compound	symmetry	theory	remark	V/N [Å^3/atom]	expt.
cubic GaMn<sub>2</sub>V	Fm-3m, cubic	r2SCAN	doubtful	13.8	volume = 14.15 Å³/atom (diffraction)
Ti4NiPt3Ge4	P-43m	HSE06	-	16.7	-